Computed values

Calculations on intermetallic AgCu2Bi (No. 59) with WC yield a DOS within ~0.2 eV of EF of 0.349 states/eV per atom.
Calculations on zirconium palladium phosphide (ZrPd2P2) (No. 164) with AM05 yield a DOS within ~0.2 eV of EF of 0.625 states/eV per atom.
With HSE06, we obtain for ordered Si0.5Ge0.5 (No. 146) (at 2.5 GPa) a DOS within ~0.2 eV of EF of 0.029 states/eV per atom.
Calculations on intermetallic Rb2HgBi (No. 63) with PBEsol yield a DOS within ~0.2 eV of EF of 0.590 states/eV per atom.
With r2SCAN+D3(BJ), we obtain for cadmium lanthanum oxide (CdLa3O) (No. 221) (+2% uniaxial strain along [110], other dimensions held) (remark: doubtful) a DOS within ~0.2 eV of EF of 0.624 states/eV per atom.
With LDA, we obtain for strontium tantalum oxide (Sr2TaO4) (No. 139) (at 2 GPa) a DOS within ~0.2 eV of EF of 0.318 states/eV per atom.
With HSE06, we obtain for intermetallic LaNb2Ru3 (No. 123) (+2.4% biaxial strain in the (100) plane) a DOS within ~0.2 eV of EF of 0.534 states/eV per atom, a total energy per atom referenced to zero strain of 22.77 meV atom⁻¹ and a ⟨σ∥⟩ (tension positive) of 8.168 GPa.
With mBEEF, we obtain for BaAu2GaGe (I-4m2) (-2.25% biaxial strain in the (110) plane, other dimensions held) a DOS within ~0.2 eV of EF of 0.412 states/eV per atom, a total energy per atom referenced to zero strain of 9.725 meV atom⁻¹ and a ⟨σ∥⟩ (tension positive) of -3.682 GPa.
With HSEsol, we obtain for intermetallic Y2RhPd (No. 225) a DOS within ~0.2 eV of EF of 0.429 states/eV per atom and an average vF of 7.864 10⁵ m/s.
With HISS, we obtain for barium nickel tin germanide (BaNiSn2Ge) (No. 107) (on the lattice of SrNiSn2Ge) a DOS within ~0.2 eV of EF of 0.276 states/eV per atom.
Calculations on ordered Hf0.25Zr0.75B (No. 8) with r2SCAN+SOC yield a DOS within ~0.2 eV of EF of 0.622 states/eV per atom.
Calculations on SnSi4C (Imm2) (at 4 GPa) with r2SCAN+SOC yield a DOS within ~0.2 eV of EF of 0.146 states/eV per atom.
With HSE06, we obtain for intermetallic PtCu2Al (No. 10) a DOS within ~0.2 eV of EF of 0.234 states/eV per atom and an average vF of 8.687 10⁵ m/s.
Calculations on ordered Mo0.25W0.75 (No. 71) with LDA yield a DOS within ~0.2 eV of EF of 0.496 states/eV per atom and an average vF of 7.484 10⁵ m/s.
With r2SCAN, we obtain for Ni3SbSn2 (No. 191) a DOS within ~0.2 eV of EF of 0.647 states/eV per atom, a direction-averaged ωp of 5.227 eV, a ħω_p,ab of 4.602 eV, a c-axis unscreened plasma energy of 6.293 eV, a directionally averaged resistivity–mean free path product of 10.20 10⁻¹⁶ Ω m² and an ab-plane ρ × λ of 11.40 10⁻¹⁶ Ω m².
Calculations on intermetallic ZrPt2Ag (No. 139) with PBEsol yield a DOS within ~0.2 eV of EF of 0.362 states/eV per atom, an average vF of 5.709 10⁵ m/s, a Voigt–Reuss–Hill shear modulus of 84.98 GPa, an aggregate Young's modulus Y (VRH) of 224.2 GPa, a C11 of 271.1 GPa and a C12 of 162.6 GPa.
With PBEsol+SOC, we obtain for barium cobalt copper oxide (BaCoCu2O4) (No. 123) a DOS within ~0.2 eV of EF of 0.723 states/eV per atom, a maximum site-projected spin moment of 1.365 Bohr magnetons and a largest single-atom μ_orb (magnitude) of 0.145 Bohr magnetons.
With LDA, we obtain for CrIr3 (Pm-3m) a DOS within ~0.2 eV of EF of 0.742 states/eV per atom, an average vF of 5.432 10⁵ m/s, a degree of spin polarisation around EF of 35.93 % and a maximum site-projected spin moment of 1.367 Bohr magnetons.
With PBEsol, we obtain for hafnium niobium carbide (HfNbC) (No. 69) a DOS within ~0.2 eV of EF of 0.483 states/eV per atom, a Voigt–Reuss–Hill shear modulus of 126.6 GPa, an aggregate Young's modulus Y (VRH) of 319.6 GPa, a direction-averaged ωp of 4.738 eV, a directionally averaged resistivity–mean free path product of 11.54 10⁻¹⁶ Ω m² and a νH of 0.263.
With mBEEF, we obtain for intermetallic MgRh2Al (No. 123) a DOS within ~0.2 eV of EF of 0.269 states/eV per atom and an average vF of 7.931 10⁵ m/s.
With rMS-RPBEl, we obtain for D03 triiron silicide (-1.2% uniaxial strain along [110]) a DOS within ~0.2 eV of EF of 0.731 states/eV per atom, an average vF of 2.635 10⁵ m/s, a degree of spin polarisation around EF of -8.05 %, a maximum site-projected spin moment of 2.563 Bohr magnetons, a total energy per atom referenced to zero strain of 1.600 meV atom⁻¹ and a stress along the uniaxial loading direction (positive for tension) of -3.678 GPa. In experiments on unstrained Fe3Si (Fm-3m), the ordered moment is 1.2 μB (for Fe).
With PBEsol, we obtain for Ta3NbC2N2 (No. 25) a DOS within ~0.2 eV of EF of 0.518 states/eV per atom, a Voigt–Reuss–Hill shear modulus of 198.3 GPa, an aggregate Young's modulus Y (VRH) of 495.1 GPa, a νH of 0.248, a vL (polycrystal) of 6.738 km s⁻¹ and a speed of sound (shear waves, polycrystal) of 3.901 km s⁻¹.
With r2SCAN, we obtain for Hf2N (dihafnium nitride) (No. 58) a DOS within ~0.2 eV of EF of 0.387 states/eV per atom.
With LDA, we obtain for intermetallic Ba3La (No. 221) (remark: doubtful) a DOS within ~0.2 eV of EF of 1.506 states/eV per atom.